Computed values

Crystal & Space group & Case & measured & Functional & Result \\
\hline
HgZnSTe & I2$_1$2$_1$2$_1$ & uniaxial strain ε = +0.75% along [001] & - & DD-r2SCANH & calculated minimum direct energy gap 1.237 eV \\
SrBi$_2$O$_4$ & C2/m & in the CaBi$_2$O$_4$ lattice & - & HSE06 & calculated minimum direct energy gap 3.086 eV \\
Ge$_5$SiN$_8$ & F$\bar{4}$3m & (111) biaxial strain, ε = -0.75% & - & HSE06 & calculated minimum direct energy gap 3.318 eV \\
Ag2In2SeS3 & C2 & - & - & HSE12 & calculated minimum direct energy gap 1.732 eV \\
ScInS$_2$ & R3m & - & - & B3PW91 & calculated minimum direct energy gap 2.405 eV \\
NaLiSeO4 & F-43m & - & - & HSE06 & calculated minimum direct energy gap 5.224 eV \\
Sc$_2$Se$_2$Te & Immm & - & - & HISS & calculated minimum direct energy gap 2.488 eV; directionally averaged hole effective mass (harmonic mean) 0.260 m_e \\
Cd2HgZn2S5 & R3m & - & - & DD-r2SCANH & calculated minimum direct energy gap 2.067 eV \\
Mg4SeTe3 & R3m & -0.8% biaxial strain in the (0001) plane & - & HSE06 & calculated minimum direct energy gap 2.797 eV \\
4H-SnS$_2$ & - & (0001) biaxial strain, ε = +3% & unstrained SnS2 (CdI2 type, P-3m1): smallest direct gap = 2.88 eV (single crystal, forbidden direct transitions, optical absorption) & HSE06+D3(BJ) & calculated minimum direct energy gap 2.163 eV \\
Ca$_4$PbTe$_5$ & I4/mmm & - & - & r²SCAN & calculated minimum direct energy gap 1.614 eV \\
GeS & P3m1 & (0001) biaxial strain, ε = +2% & unstrained GeS (Pnma): smallest direct gap = 1.6 eV (single crystal, room-temperature absorption) & HSE12s & calculated minimum direct energy gap 1.982 eV \\
NaGaTe₂ & P4̄m2, No. 115 & - & - & WC & calculated minimum direct energy gap 0.356 eV \\
Au$_2$HgGeS$_2$Te$_2$ & C2 & - & - & LC-ωPBE & calculated minimum direct energy gap 6.524 eV \\
AlNbO$_4$ & Cmmm & - & - & HSE06 & calculated minimum direct energy gap 3.053 eV \\
Ba$_2$RhTaO$_6$ & Fm$\bar{3}$m & - & - & HSE06 & calculated minimum direct energy gap 2.775 eV \\
Rb$_2$HfBr$_6$ & Fm$\bar{3}$m & - & - & r²SCAN & calculated minimum direct energy gap 3.606 eV \\
B$_4$PAsSb$_2$ & I$\bar{4}$2m & - & - & HSE06 & calculated minimum direct energy gap 1.379 eV \\
α-ZnP$_2$ & P4$_3$2$_1$2 & - & smallest direct gap = 2.46 eV (optical spectra) & LDA & calculated minimum direct energy gap 1.439 eV \\
MgGeAs$_2$ & Pna2$_1$ & - & - & DD-r2SCANH & calculated minimum direct energy gap 1.764 eV \\
GaAlN$_2$ & R$\bar{3}$m & uniaxial strain ε = +0.75% along [0001] & - & HSE06 & calculated minimum direct energy gap 3.902 eV \\
Al$_2$Te$_5$ & Cmc2$_1$ & - & - & DD-RSH-CAM & calculated minimum direct energy gap 1.677 eV \\
CsRb$_3$TeHI & Imm2 & shear strain of +4.5% between the [100] and [010] directions & - & DD-PBE0 & calculated minimum direct energy gap 3.897 eV \\
HfZrS4 & P2/m & -2.4% biaxial strain in the (001) plane, other dimensions held & - & r2SCANh & calculated minimum direct energy gap 1.722 eV \\